crystal, space group, method, cell volume per atom [Å³/atom], measured
VCoAs, P-62m, r2SCAN meta-GGA, 13, -
YMg2Pd5, I4/mmm, r2SCAN meta-GGA, 16, -
ScNi3CuB, P6/mmm, r2SCAN meta-GGA, 12, -
GaAl2SnSe6, C2/c, r2SCAN+rVV10, 27, -
Pr3Si2S8Br, C2/c, r2SCAN meta-GGA, 24, volume 23.20 Å³/atom (diffraction)
CaCuNpSe3, Cmcm, r2SCAN meta-GGA, 24, -
Ti2FeIr2CuIn2, P-4m2, r2SCAN meta-GGA, 15, -
Mg2Rh2Si, P4/mbm, r2SCAN meta-GGA, 16, -
PdCu4Zn5, P4/mmm, r2SCAN meta-GGA, 13, -
Rb2InCrBr6, Fm-3m, r2SCAN+U+rVV10, 33, -
C32H34N2O2S2, P-1, r2SCAN+rVV10, 9, "volume 9.44 Å³/atom (173 K, diffraction)"
FeCmO3, Pnma, r2SCAN+U, 12, -
PbCuF5, C2/c, r2SCAN meta-GGA, 15, -
VSiAs, P4/nmm, r2SCAN meta-GGA, 14, -
Sc4Hf2Sn3N3, C2/c, r2SCAN meta-GGA, 17, -
VFe2AlB4, Pmmm, r2SCAN meta-GGA, 9, -
Heusler Rh2MnGe, Fm-3m, r2SCAN meta-GGA, 14, -
dibarium germanate (Ba2GeO4), P21/m, r2SCAN meta-GGA, 18, -
FeTe3O7Cl, P21/c, r2SCAN+U+rVV10, 17, -
MgNi6Ge6, P6/mmm, r2SCAN meta-GGA, 13, -
Ba2Zn2P3, C2/m, r2SCAN+rVV10, 24, -
La2PtAg, P21/m, r2SCAN meta-GGA, 27, -
La2Rh3IrSn4, P-4m2, r2SCAN meta-GGA, 22, -
ScGa6Al, P4/mmm, r2SCAN meta-GGA, 17, -
V5Zn2, I4/mmm, r2SCAN meta-GGA, 14, -
Pd2Pt9In, P4/mmm, r2SCAN meta-GGA, 15, -
Cr3N2, I4/mmm, r2SCAN meta-GGA, 10, -
ZrFe4B, P6/mmm, r2SCAN meta-GGA, 12, -
FeNi5Zn4, P4/mmm, r2SCAN meta-GGA, 12, -
Th2N3H, P3m1, r2SCAN meta-GGA, 14, -
La10Sn3As3, P-62m, r2SCAN meta-GGA, 32, -
AgGa4Al, C2/c, r2SCAN meta-GGA, 18, -